Calculated properties

AlCuAg<sub>2</sub> in I-4m2, (100) slab, 5.7 Å thick | DFT-PBE | density of states within about 0.2 eV of the Fermi level 0.337 states/eV per atom
AgCl, film, in (001) orientation,, t ≈ 11 Å, outermost Ag atoms replaced with Au | r²SCAN+D4 | work function 5.3 eV
Ru<sub>2</sub>BiMnO<sub>6</sub> in R3 | DFT-PBEsol | computed band gap 0.0 eV
MnP-type CrP in Pnma, (001) surface, 5.9 Å film | DFT-r2SCAN (remark: doubtful) | computed band gap 0.0 eV
Al<sub>4</sub>CuRu in P4/nmm, (100) slab, 10.3 Å thick | DFT-PBE | density of states within about 0.2 eV of the Fermi level 0.461 states/eV per atom
PdTiSi<sub>2</sub> in P2<sub>1</sub>/m | PET-MAD-S 1.6 (machine-learned potential) | bulk modulus 124 GPa
GeSi<sub>4</sub>C in Imm2, (010) slab, 3.6 Å thick | PET-OMAD-S (machine-learned potential) | surface energy 1.1 J/m²
ZrN in P6<sub>3</sub>/mmc | PET-OMat-S (machine-learned potential) | volume 13 Å³ per atom [observed: ZrN (Fm-3m): volume 11.99 Å³/atom (diffraction)]
GeSi2C2Sn in P3m1 | DFT-PBEsol | formation energy 0.4 eV per atom
TlRbO in P4/nmm | DFT-PBE | computed smallest direct gap 0.991 eV
CuZnF<sub>4</sub> in I4/mcm | DFT-r2SCAN | net magnetic moment 0.2 μB per atom
GaAlPAs in Pmc2<sub>1</sub>, (010) slab, 6.8 Å thick | DFT-PBE (remark: doubtful: it includes the strain energy of another functional's geometry) | surface energy 0.5 J/m²